Calculated properties

Pb2ZrSiO6 (Amm2) was studied in PBE, where its harmonic average of the effective mass of holes over crystal directions equals 0.522 mₑ. Within PBEsol, SrSnNCl (R3m) is found to have a calculated density of 4.811 g/cc, a ⟨dNN⟩ of 2.577 Å, a unit-cell parameter a of 3.644 Å, a c-axis length of 23.03 Å and an average distance from the Sr site to its 6 nearest neighbors of 2.711 Å. Within PBEsol, cubic boron nitride is found to have a relative permittivity εr (electronic contribution, averaged over directions) of 4.637. As measured, it has an electronic permittivity of 4.46 (zincblende, 300 K). NiPtTe2 (P-3m1) (+1.5% uniaxial deformation along [1-100]) was studied in r²SCAN, where its density of states within about 0.2 eV of the Fermi energy equals 0.620 states/eV per atom. wurtzite silicon carbide (wurtzite starting geometry) was studied in revPBE+D3(BJ), where its calculated min. direct gap equals 3.993 eV. In experiments on SiC (3C, F-43m), the smallest direct gap is 6.0 eV (298 K). Within r2SCAN+D3(BJ), In2Ga6Se5S3 (P3m1) (-2.25% biaxial strain in the (0001) plane, other dimensions held) is found to have a calculated band gap Eg of 1.39 eV. grattarolaite (Fe3PO7) (R3m) (+2.4% (0001) biaxial strain, out-of-plane dimension fixed) was studied in PBE (remark: not the ground state), where its magnetic moment equals 1.36 μB per atom. NbMoCo6 (P-6m2) (-1.5% uniaxial strain along [0001]) was studied in PET-OMat-S (machine-learned potential), where its strain energy Es equals 3.061 meV atom⁻¹ and its uniaxial stress (tension positive) equals -5.653 GPa. A sheet of HgBiSeS2 was studied in LAK, where its EA equals 4.11 eV. Within PET-OMAD-S+D3(BJ) (machine-learned potential), T2-phase sodium niobate (biaxial ε∥ = +1%, (100) plane) is found to have a strain energy Es of 2.574 meV atom⁻¹ and a mean in-plane normal stress in the tension-positive convention of 3.450 GPa. Ge11C (P3m1) was studied in PBEsol, where its average volume per atom equals 21.0 Å³ per atom. FeCoPdNi (Pmmm) (+3% biaxial strain in the (100) plane) was studied in CHGNet 0.3.0 (machine-learned potential), where its strain energy Es equals 3.771 meV atom⁻¹ and its mean in-plane normal stress in the tension-positive convention equals 1.472 GPa. MgCd2Mn3Te6 (P4/mmm) was studied in PBE, where its magnetic moment equals 1.17 μB per atom. Y4AlGaN6 (Cm) was studied in HSE03, where its calculated min. direct gap equals 2.866 eV. A sheet of GeSb2S4 (-0.5% biaxial strain in its plane) was studied in PBEsol (remark: doubtful), where its mean in-plane stress (σxx + σyy)/2 (negative in compression) equals -0.730 N/m. ordered Hf0.5Zr0.5GeO4 (I-4) was studied in PBEsol, where its unit-cell parameter a equals 4.860 Å, its c-axis length equals 10.51 Å, its calculated density equals 7.264 g/cc, its ⟨dNN⟩ equals 1.839 Å, its shortest O nearest-neighbour distance equals 1.780 Å and its first-shell O bond distance (max.) equals 1.781 Å. ordered Ga0.25Sc0.75N (P-6m2) was studied in PET-MAD-S 1.6+D3(BJ) (machine-learned potential), where its average volume per atom equals 12.6 Å³ per atom. ordered Ge1.5Si1.5N4 (Pm) (-1% uniaxial deformation along [001]) was studied in MACE-MPA-0 (machine-learned potential), where its average volume per atom equals 11.5 Å³ per atom. Al5InN6 (P31m) (+1.5% biaxial strain in the (0001) plane) was studied in PBE (remark: without LO-TO splitting), where its top zone-centre optical mode equals 719 1/cm. ordered Si0.5Ge2.5N4 (Pm) (biaxial ε∥ = +1.6%, (001) plane) was studied in PET-OMat-S (machine-learned potential), where its strain energy Es equals 6.657 meV atom⁻¹ and its mean in-plane normal stress in the tension-positive convention equals 5.324 GPa. Within PBEsol, SnRuSr2O6 (P4/mmm) (P = 5 GPa) is found to have a magnetic moment of 0.00 μB per atom. Within EAM (force field), Al2Mo (P4/mmm) (biaxial ε∥ = -0.75%, (001) plane) (remark: without LO-TO splitting) is found to have a top zone-centre optical mode of 263 1/cm. Within PBE, ordered K0.5Rb0.5CuF3 (Fm-3m) is found to have an average volume per atom of 13.9 Å³ per atom. Within GW (G0W0 from PBE), rutile TiO2 (P42/mnm) (-0.5% biaxial strain in the (001) plane) is found to have a calculated min. direct gap of 3.256 eV. Experiment gives unstrained TiO2 (rutile, P42/mnm) a smallest direct gap of 3.2 eV. W2ScCuO8 (P2) was studied in MACE-MPA-0 (machine-learned potential), where its bulk modulus K equals 121 GPa. Within PBE, CrSi2 (P6422) (at 3 GPa) is found to have an average volume per atom of 11.7 Å³ per atom. When CrSi2 (P6422) at ambient pressure is measured, the volume is 12.02 Å³/atom (diffraction). Within PBE+D3(BJ), ordered In0.5Ga0.5P0.5Sb0.5 (P3m1) (biaxial ε∥ = +2.4%, (0001) plane) is found to have a strain energy Es of 11.45 meV atom⁻¹ and a mean in-plane normal stress in the tension-positive convention of 2.886 GPa. Within MACE-MPA-0 (machine-learned potential), TaSbS5 (I4mm) (remark: without LO-TO splitting) is found to have a top zone-centre optical mode of 443 1/cm. Within MEAM (force field), FeCoNi2 (Pmm2) (+0.8% biaxial strain in the (010) plane) is found to have an average volume per atom of 11.3 Å³ per atom. alpha-lithium aluminum oxide (+1.6% uniaxial deformation along [1-100]) was studied in vdW-DF-C09, where its strain energy Es equals 2.362 meV atom⁻¹ and its uniaxial stress (tension positive) equals 5.655 GPa. Within PBEsol, ordered Si0.5Ge0.5 (R3m) (biaxial ε∥ = +0.5%, (0001) plane) is found to have an average volume per atom of 21.4 Å³ per atom. Ba2SbNbO6 (Amm2) (P = 7.5 GPa) was studied in r²SCAN, where its density of states within about 0.2 eV of the Fermi energy equals 0.195 states/eV per atom.